CuC3N2H4Cl3 (P-1): theory against experiment

Volume. Calculations give 12.61 Å³/atom with r²SCAN+rVV10. In the lab it is 13.16 Å³/atom (293 K, diffraction).